{"compound": "ordered SrAg3In0.5Ga0.5", "space_group": "C2/m", "method": "r2SCAN", "enthalpy of formation [eV atom⁻¹]": -0.19}
{"compound": "lanthanum palladium arsenide (La3Pd7As4)", "space_group": "C2/m", "method": "r2SCAN", "enthalpy of formation [eV atom⁻¹]": -1.01}
{"compound": "intermetallic Sc6Ag2Al", "space_group": "Immm", "method": "r2SCAN", "enthalpy of formation [eV atom⁻¹]": -0.18}
{"compound": "cobalt neptunium iodide (CoNpI6)", "space_group": "C2/m", "method": "r2SCAN+U+rVV10", "enthalpy of formation [eV atom⁻¹]": -0.79}
{"compound": "intermetallic Ag3Ga4", "space_group": "P-1", "method": "r2SCAN", "enthalpy of formation [eV atom⁻¹]": 0.05}
{"compound": "Ti2Cu", "space_group": "Cmcm", "method": "r2SCAN", "enthalpy of formation [eV atom⁻¹]": -0.05, "measured": "Ti2Cu (I4/mmm): formation enthalpy -24.6 kJ/mol (calorimetry)"}
{"compound": "CoPt5", "space_group": "P4/mmm", "method": "r2SCAN", "enthalpy of formation [eV atom⁻¹]": -0.07}
{"compound": "Cs5 I2 P2", "space_group": "Cmce", "method": "r2SCAN+rVV10", "enthalpy of formation [eV atom⁻¹]": -1.07}
{"compound": "intermetallic Zr2CuAu3Al2", "space_group": "P3m1", "method": "r2SCAN", "enthalpy of formation [eV atom⁻¹]": -0.55}
{"compound": "intermetallic Zr9Mo4Rh", "space_group": "P63/mmc", "method": "r2SCAN", "enthalpy of formation [eV atom⁻¹]": -0.18}
{"compound": "C5H6F6O2", "space_group": "P1", "method": "r2SCAN+rVV10", "enthalpy of formation [eV atom⁻¹]": -1.03}
{"compound": "cubic Pb2Sb2O7", "method": "r2SCAN", "enthalpy of formation [eV atom⁻¹]": -1.42}